Calculated properties

r2SCAN predicts that YZn2Al6P8 in R-3m has a volume of 20.5 Å³/atom.

PBE predicts that Pa2Zn in I4/mcm has a volume of 22.8 Å³/atom.

r²SCAN+U gives CoAsO4 in I41md a volume of 8.9 Å³/atom.

r2SCAN predicts that RhPt3Al3Si in R3 has a volume of 14.1 Å³/atom.

r2SCAN gives LuScPtAu in F-43m a volume of 19.6 Å³/atom.

r²SCAN+rVV10 gives CuBeF4 in Pnma a volume of 10.9 Å³/atom.

r²SCAN+rVV10 predicts that Ta3O7 in I-4m2 has a volume of 13.5 Å³/atom.

PBEsol gives purple plague (AuAl2) in Fm-3m a volume of 18.0 Å³/atom. When it is measured, the volume is 18.00 Å³/atom (diffraction).

r2SCAN predicts that Li2Sn3 in P4/mbm has a volume of 22.5 Å³/atom.

r²SCAN+rVV10 predicts that Cs2Te5 in Cmcm has a volume of 41.7 Å³/atom.

r2SCAN predicts that Ni5InP in P4/mmm has a volume of 12.1 Å³/atom.

r2SCAN gives Cs3Pb2F7 in Pc a volume of 23.6 Å³/atom.